Computed values

We ran HSE06@PBE on GeSi2N4(100) [P2_1/m] (13.5 Å slab) and found that its calculated direct gap Eg,dir is 3.205 eV.

We ran CHGNet 0.3.0 (machine-learned potential) on Hf2S3O [P2_1] and found that its volume per atom is 19 Å^3/atom.

When Ga2Zr3(100) [P4/mbm] (14.5 Å slab) is calculated with PBE (remark: doubtful: it includes the strain energy of another functional's geometry), the surface energy per unit area is 2.1 J m-2.

We ran WC on a neutral Pt-site vacancy (V_Pt) in L1₁-ordered CuPt (Pt-rich case, periodic cell with 32 atoms) (remark: doubtful: it includes the strain energy of another functional's geometry) and found that its energy of formation is 2.4 eV.

When rhombohedral Sb2Se3 [R-3m] is calculated with LDA, the calculated band-gap energy is 0.0 eV. Measurements on Sb2Se3 (phase not stated) find a band gap of 1.2 eV (direct, approximate value).

We ran PBE on the (0001) surface of Mo2P2O [R-3m] (18.6 Å film) and found that its density of states within about 0.2 eV of the Fermi energy is 0.757 states/eV per atom.

When a neutral O-site vacancy (V_O) (4-fold site) in TaLaBa2O6 [C2/m] (30-atom supercell) is calculated with PBEsol, the calculated largest gap near EF is 2.977 eV and the calculated energy gap between occupied and unoccupied states is 0.342 eV.

We ran RPBE on a freestanding sheet of ScSbSe2Te (remark: doubtful) and found that its ionization energy is 6.0 eV.

We ran PBEsol on ordered Cd0.5Zn0.5Se(11-20) [P3m1] (4.1 Å slab) and found that its nearest-neighbor distance averaged over all atoms is 2.419 Å, its slab thickness between the outermost nuclei is 2.703 Å and its minimum interatomic distance is 2.368 Å.

We ran PBE on the (100) surface of rutile VO2 [P42/mnm] (6.8 Å film) and found that its total magnetic moment per atom is 0.3 Bohr magnetons per atom.

When Ni2TiSrSb2(11-20) [R3m] (4.3 Å slab) is calculated with PBE, the ionization energy is 3.7 eV.

We ran PBEsol on ScYO3(010) [P2_1/m] (3.7 Å slab) and found that its electron affinity is 1.7 eV.

When CaC2-I [I4/mmm] is calculated with r2SCAN, the volume per atom is 16 Å^3/atom. Measurements on CaC2 (P-1) find a volume of 16.32 Å³/atom (diffraction).

We ran PBEsol on Au incorporated on the Zn sublattice (Au_Zn) in rocksalt ZnO [Fm-3m] (1/16 substitution) and found that its mean distance between the dopant and its 6 nearest neighbours is 2.287 Å and its volume change per atom is 2.920 %.

When a freestanding sheet of GeTe [Ibam] (1 layer thick) is calculated with rev-vdW-DF2, the ionization energy is 4.9 eV.

When AlScY2O6 [R3] is calculated with PBEsol, the crystallographic density Dx is 4.796 g/cm³, the nearest-neighbor distance averaged over all atoms is 2.013 Å, the lattice parameter a is 5.379 Å, the c-axis lattice parameter is 14.33 Å, the average bond length from Al to its 6 closest atoms is 1.960 Å and the average bond length from Sc to its 6 closest atoms is 2.128 Å.

When a sheet of WSSe [R3m] (1 layer) is calculated with r2SCAN (remark: doubtful), the electron affinity is 4.0 eV.

When the neutral O interstitial (O_i) in SnAuNa2 [F-43m] (32-atom supercell) is calculated with PBEsol, the density of states within about 0.4 eV of the Fermi energy is 0.332 states/eV per atom.

When a freestanding sheet of β-GaS (layer count 2) is calculated with LDA, the energy of cleavage is 0.1 J m-2.

When O incorporated on the N sublattice (O_N) in Zr4C3N [R-3m] (1/4 substitution) is calculated with SevenNet-l3i5 (machine-learned potential), the energy of substitution is -1.8 eV.

We ran PBEsol on Zn incorporated on the Ag sublattice (Zn_Ag) in In2AgNa3 [Fd-3m] (1/4 substitution) and found that its energy of substitution is 0.2 eV.

When a neutral Mo antisite on the Te site (Mo_Te) in 2H-MoTe2 (24-atom supercell at -2% (0001) epitaxial strain) is calculated with r²SCAN+rVV10, the calculated largest gap near EF is 0.335 eV and the calculated energy gap between occupied and unoccupied states is 0.000 eV. Experimentally, undoped MoTe2 (2H, P63/mmc) has a band gap of 1.0 eV.

We ran HSEsol on the (11-20) surface of HgZnSSe [P3m1] (4.0 Å film) and found that its calculated direct gap Eg,dir is 3.059 eV.

When VMnO3 [R3c] is calculated with r2SCAN, the crystallographic density Dx is 5.013 g/cm³, the nearest-neighbor distance averaged over all atoms is 1.934 Å and the lattice parameter a is 5.079 Å.

We ran TPSS on a neutral Si antisite on the Sn site (Si_Sn) (next to 1 Ge and 3 Si) in SnGeSi [P3m1] (24-atom supercell) (remark: doubtful) and found that its density of states within about 0.4 eV of the Fermi energy is 0.044 states/eV per atom.

When rocksalt PbTe is calculated with LAK, the volume per atom is 38 Å^3/atom. When PbTe (Fm-3m) is measured, the volume is 29.18 Å³/atom (diffraction).

When ordered TiSi0.5Ge0.5(010) [C2/m] (5.4 Å slab) is calculated with r²SCAN+SOC (remark: doubtful: it includes the strain energy of another functional's geometry), the surface energy per unit area is 1.7 J m-2.

We ran HSE06@PBE on Ag2Se(100) [Cmcm] (4.5 Å slab) and found that its ionization energy is 6.1 eV.

We ran PBEsol on the (11-20) surface of MgHgSeTe [R3m] (4.4 Å film) and found that its surface energy per unit area is 0.2 J m-2.

We ran GFN1-xTB (tight binding) on Al2GaAs3 [Imm2] and found that its bulk modulus K is 63 GPa.

We ran RPBE on a neutral Mg antisite on the Zr site (Mg_Zr) in TiZrMg2S6 [R3] (40-atom supercell) and found that its calculated largest gap near EF is 1.105 eV and its calculated energy gap between occupied and unoccupied states is 0.000 eV.

When TeSe2 [P1] is calculated with LDA, the volume per atom is 25 Å^3/atom.